Simulation summary

Mg₃S₂Se (P-3m1, trigonal), -1% biaxial strain parallel to (11-20)
functional: GW (G0W0@PBE)
theoretical Eg (direct): 4.378 eV

MoSe₂, nanosheet, uniaxial strain of -2.4% in the sheet plane, transverse to the shortest primitive vector
functional: HSE03
theoretical Eg (direct): 2.012 eV

Ge₆Si₅Sn (Pm, monoclinic), under +3.6% shear between [010] and [100]
functional: PBE
remark: doubtful: the gap is so narrow that the bands may be crossed or inverted
theoretical Eg (direct): 0.245 eV

BaO₆PbZr₂ (Amm2, orthorhombic)
functional: HSE06@PBE
theoretical Eg (direct): 5.117 eV

GeSi₃ (Cm, monoclinic)
functional: PBEsol
theoretical Eg (direct): 0.592 eV

InSe (I4/mcm), on the lattice of InTe
functional: PBE
theoretical Eg (direct): 0.246 eV
lab value: unstrained InSe (rhombohedral, R3m): smallest direct gap = 1.35 eV

Pt₂S₂SeSnTe₃, nanosheet, uniaxial strain εxx = -1.2%, x ∥ shortest lattice vector
functional: PBE0@PBE
theoretical Eg (direct): 2.459 eV

BiInSeTe₂, nanosheet
functional: HSE03
theoretical Eg (direct): 1.272 eV

Al₅GaN₆ (P31m, trigonal), -2% biaxial strain parallel to (11-20)
functional: PBE
theoretical Eg (direct): 3.761 eV

NaNbO₂S (P4/mmm, tetragonal), P = 5 GPa
functional: BLYP
theoretical Eg (direct): 0.898 eV

LiMgAs (F-43m)
functional: PBE+D2
theoretical Eg (direct): 1.810 eV

PbSc₂Se₄ (Pnma, orthorhombic)
functional: r2SCANh
theoretical Eg (direct): 2.318 eV

InGaSeTe, sheet, +1.2% biaxial strain in its plane
functional: PBE0@PBE
theoretical Eg (direct): 1.834 eV

S₄SnSr₂ (Ama2, orthorhombic), +1.2% biaxial strain parallel to (010)
functional: HSE06@PBE
theoretical Eg (direct): 3.476 eV

corundum-type In₂O₃
functional: WC
theoretical Eg (direct): 1.124 eV
lab value: In2O3 (cubic bixbyite, Ia-3): band gap = 2.7 eV (single crystal, photoemission)

AlBP₂ (P-4m2, tetragonal)
functional: PBEsol
theoretical Eg (direct): 0.588 eV

BaB2S4 (Cc), +2.4% biaxial strain in the (100) plane, other dimensions held
functional: HSE06@PBE
theoretical Eg (direct): 3.791 eV

Pb₂SSe (Pmm2, orthorhombic)
functional: HSE03
theoretical Eg (direct): 0.779 eV
lab value: PbS0.5Se0.5 (alloy, Fm-3m): band gap = 0.33 eV (300 K)

rutile TiO2 (P42/mnm), -2% uniaxial strain along [001]
functional: GW (G0W0@PBE)
theoretical Eg (direct): 3.268 eV
lab value: unstrained TiO2 (rutile, P42/mnm): smallest direct gap = 3.2 eV

Ba₂O₉PbTi₃ (Cmm2, orthorhombic)
functional: PBEsol
theoretical Eg (direct): 2.235 eV

AgBrClLi (P3m1, trigonal)
functional: PBE
theoretical Eg (direct): 2.414 eV

SnGeO4 (P21/c), -1.6% biaxial strain in the (001) plane
functional: HSE06@PBE
theoretical Eg (direct): 2.933 eV

hexagonal La2O3 (P-3m1), +2.25% biaxial strain in the (0001) plane, other dimensions held
functional: HSE06@PBE
theoretical Eg (direct): 5.866 eV
lab value: La2O3 (C-form, Ia-3): optical gap = 5.6 eV (film, onset of strong absorption, UV absorption edge)

CuH₂NaTe₂ (Pccm, orthorhombic)
functional: HSE06
theoretical Eg (direct): 2.317 eV

AuC₂N₂Na (R-3, rhombohedral), P = 2.5 GPa
functional: r2SCAN+rVV10
theoretical Eg (direct): 1.037 eV

BaO₆PbTi₂ (Pmm2, orthorhombic)
functional: r2SCAN
theoretical Eg (direct): 2.537 eV

Si₃Sn (R3m, rhombohedral)
functional: optB88-vdW
theoretical Eg (direct): 0.284 eV

HfO₄Zr (P2₁, monoclinic)
functional: HSE06@PBE
theoretical Eg (direct): 6.233 eV

GaInO₃ (R3c, rhombohedral), biaxially strained by +3% in the (0001) plane, cell otherwise fixed
functional: HSE06@PBE
theoretical Eg (direct): 2.810 eV
lab value: unstrained GaInO3 (β-Ga2O3 type, C2/m): band gap = 3.3 eV (approximate)

KNa2Cl3 (Immm), +3% uniaxial strain along [100], other dimensions held
functional: HSEsol
theoretical Eg (direct): 6.170 eV

Se₂TeY₂ (I-4m2, tetragonal)
functional: HSE06
theoretical Eg (direct): 1.216 eV

Hg₂O₃Te (Pma2, orthorhombic)
functional: PBE
theoretical Eg (direct): 2.509 eV